First-principles data

rVV10 predicts that Mn3Co3Pt2 (space group P4mm) (-2% biaxial strain in the (001) plane) (remark: not the ground state) has a DOS near E_F (about ±0.2 eV) of 1.361 states/eV per atom, a spin polarization P close to the Fermi level of -9.63 % and a largest atomic spin magnetic moment of 3.177 Bohr magnetons.

DFT-PBE gives TiSiC2 (space group R3m) (on the lattice of GeSiC2) a mean NN distance of 1.736 angstrom and a mean bond length between the Ti site and its 3 nearest neighbours of 1.978 angstrom.

SevenNet-l3i5 (machine-learned potential) gives RuVO4 (space group P-42_1m) (remark: doubtful: it relaxed to a cell whose proportions differ from the given one's by over 8%; without LO-TO splitting) a maximum zone-center phonon frequency (no LO-TO splitting) of 619 1/cm.

HSEsol predicts that Sc7InN8 (space group P2/m) has a calculated E_g^dir of 1.356 eV.

SevenNet-l3i5 (machine-learned potential) predicts that gamma-elemental iron (remark: not the ground state) has a G_Hill of 68.83 GPa, an isotropic Young's modulus in the Voigt–Reuss–Hill (VRH) scheme of 174.0 GPa, an elastic constant C11 of 139.5 GPa, an elastic constant C12 of 114.6 GPa and an elastic constant C44 of 174.3 GPa. In experiments on it, the Young's modulus is 120 GPa (austenite (fcc), 1185 K, dynamic technique), the C11 is 154 GPa (γ (fcc), single crystal, 1428 K, adiabatic, approximate), the C12 is 122 GPa (γ (fcc), single crystal, 1428 K, adiabatic, approximate) and the C44 is 77 GPa (fcc, 1428 K). In experiments on Fe (Im-3m), the shear modulus is 82 GPa (polycrystal, electrolytic).

DFT-PBE gives an isolated sheet of TaPbSe2S2 a DOS near E_F (about ±0.2 eV) of 0.428 states/eV per atom.

DFT-PBEsol predicts that β-Si3N4 (space group P63/m) (+2% biaxial strain in the (10-10) plane, other dimensions held) has a mean NN distance of 1.755 angstrom, a shortest N nearest-neighbour distance of 1.749 angstrom and a maximum first-shell N–neighbour separation r_max of 1.769 angstrom.

DFT-PBEsol predicts that NaLiV2O6 (space group C2/c) (+2% biaxial strain in the (001) plane) has a maximum first-shell V–neighbour separation r_max of 1.788 angstrom and a relative change in the (001) interplanar spacing of -0.822 %.

DFT-PBEsol predicts that tungsten digermanide (space group I4/mmm) (-0.5% biaxial strain in the (100) plane) has a volume of 14.8 Å³ per atom.

DFT-PBEsol predicts that LaCoInGa (space group Cmmm) has a DOS near E_F (about ±0.2 eV) of 0.922 states/eV per atom.

SevenNet-l3i5 (machine-learned potential) gives Cs2RbBr3 (space group I4/mmm) (remark: without LO-TO splitting) a maximum zone-center phonon frequency (no LO-TO splitting) of 77 1/cm.

DFT-r2SCAN gives MnFeO3 (space group R3c) (remark: doubtful: it includes the strain energy of another functional's geometry) a heat of formation of -1.79 eV/atom.

DFT-PBE predicts that ZrSiGe2 (space group P3m1) has a volume of 25.4 Å³ per atom.

DFT-r2SCAN gives In3AlN4 (space group Pm) (-1.5% biaxial strain in the (100) plane) a volume of 13.9 Å³ per atom.

DFT-PBE predicts that HfWO5 (space group I4mm) (at 3 GPa) has a unit-cell parameter a of 5.306 angstrom, a cell length c of 9.511 angstrom, a density of 5.486 g/cc, a mean NN distance of 1.867 angstrom, a shortest Hf nearest-neighbour distance of 1.972 angstrom and a maximum first-shell Hf–neighbour separation r_max of 2.008 angstrom.

non-SCC DFTB (tight binding) gives SiO2 (space group P6422) (-1.6% biaxial strain in the (0001) plane) a volume of 12.9 Å³ per atom. Experiment gives unstrained SiO2 (P6222) a volume of 13.23 Å³/atom (diffraction).

MACE-MPA-0 (machine-learned potential) gives Fe3Co3Pt2 (space group Pmmm) (+2.25% uniaxial strain along [100]) a strain energy per atom of 2.290 meV/atom and an applied uniaxial stress (σ > 0 for tension) of 2.669 GPa.

DFT-HSE06 gives elemental silicon-I a calculated E_g^dir of 3.316 eV. Measurements on Si (Fd-3m) find a smallest direct gap of 3.3 eV (298 K).

PBE+D3(BJ) gives Ag2PbSnSe4 (space group I-4) a volume of 30.6 Å³ per atom.

PBE+D3 predicts that In2GaAlO6 (space group Cm) has a conduction-band effective mass of 0.24 m0.

AM05 predicts that InAl2Sb3 (space group P3m1) has a calculated bandgap of 0.41 eV.

revPBE predicts that Hf2CrN3 (space group P-3m1) (remark: not the ground state) has a DOS near E_F (about ±0.2 eV) of 0.321 states/eV per atom, a spin polarization P close to the Fermi level of -9.93 % and a largest atomic spin magnetic moment of 1.960 Bohr magnetons.

SevenNet-0 (machine-learned potential) predicts that dipalladium silicide (space group Fm-3m) has a longitudinal sound speed in the polycrystalline material of 5.132 km/s, a polycrystalline transverse sound velocity of 2.270 km/s and a Debye temperature derived from elastic moduli of 304.1 K. Experiment gives Pd2Si (P-62m) a Debye temperature of 337 K (calorimetric, low-temperature specific heat).

PET-MAD-S 1.6 (machine-learned potential) predicts that sinoite (disilicon dinitride oxide) (-3% biaxial strain in the (001) plane) has a strain energy per atom of 19.68 meV/atom and a mean biaxial stress (tension positive) of -8.479 GPa.

DFT-PBE predicts that ZrTiSi4 (space group F222) (+0.8% biaxial strain in the (010) plane) has a calculated bandgap of 0.00 eV.

DFT-PBEsol gives RbBi2 (space group Fd-3m) (on the lattice of CsBi2) a mean NN distance of 3.604 angstrom and a mean bond length between the Rb site and its 16 nearest neighbours of 4.040 angstrom.

DFT-PBE predicts that tetragonal perovskite CsAgF3 (+1.5% uniaxial strain along [110]) has a unit-cell parameter a of 6.513 angstrom, a cell length c of 8.913 angstrom, a density of 5.238 g/cc, a mean NN distance of 2.316 angstrom, a shortest Ag nearest-neighbour distance of 2.096 angstrom and a maximum first-shell Ag–neighbour separation r_max of 2.347 angstrom. Measurements on unstrained CsAgF3 (tetragonal distorted perovskite, I4/mcm) find a = 6.489, c = 8.52 Å.

PET-MAD-S 1.6 (machine-learned potential) gives SnGe7Pb4 (space group Cm) a bulk modulus of 48 GPa.

rSCAN predicts that Bi2AlRuO6 (space group R3) has a net magnetic moment μ of 0.10 μ_B/atom.

MEAM (force field) predicts that CoFe (space group R-3m) has a volume of 11.6 Å³ per atom. Measurements on CoFe (Pm-3m) find a volume of 11.66 Å³/atom (diffraction).

DFT-r2SCAN gives Pb3ZrHf2O9 (space group Cmmm) (remark: doubtful) a hole effective mass (harmonic mean over directions) of 0.534 m0.

PET-OMAD-S (machine-learned potential) gives LiAg3Cl2Br2 (space group P4mm) (-1% uniaxial strain along [100]) a volume of 21.1 Å³ per atom.